Calculated properties

Within WC, D03 Fe3Ga [Fm-3m] is found to have a magnetic moment of 1.48 μB/atom.

Ti2AgAu [Pmm2] (3 + 3 superlattice) was studied in MACE-MPA-0 (machine-learned potential), where its volume equals 17.1 Å³/atom.

Ag4SbBi [F-43m] was studied in AM05 (remark: doubtful: it includes the strain energy of another functional's geometry), where its formation energy equals 0.08 eV/atom.

MgAl2Se4 [I-4] was studied in r2SCAN, where its theoretical band gap equals 3.39 eV.

Within PBEsol, Hf6SnGeN2 [C2/m] (2 + 2 superlattice) is found to have a density of states within about 0.4 eV of the Fermi level of 0.428 states/eV per atom.

Sr2Cu2AlGaN2 [P4mm] (1 + 1 superlattice) was studied in HSE06, where its volume equals 17.4 Å³/atom.

Lu2TaNbO8 [P-1] (2 + 2 superlattice) was studied in PBEsol, where its bulk modulus equals 168 GPa.

Within r2SCAN, TaCoNiSi3 [R3m] is found to have a formation energy of -0.42 eV/atom.

Within PBEsol+U+SOC, MgLa2CoCd [P4/mmm] is found to have a density of states within about 0.4 eV of the Fermi level of 0.835 states/eV per atom.

In the lab, Fe0.75Co0.25 (alloy, Im-3m) shows a saturation moment per atom of 2.45 μB (magnetization). Within r2SCAN, Fe3Co [Pmmn] (remark: doubtful: it relaxed to a cell whose proportions differ from the given one's by over 8%) is found to have a magnetic moment of 2.53 μB/atom.

Within HSE06, WBC [P2/m] (1 + 1 superlattice) is found to have a volume of 8.9 Å³/atom.

In the lab, BaCu2O2 (I41/amd) shows a volume of 16.48 Å³/atom (diffraction). BaCu2O2 [I4_1/amd] was studied in MACE-MPA-0 (machine-learned potential), where its volume equals 16.9 Å³/atom.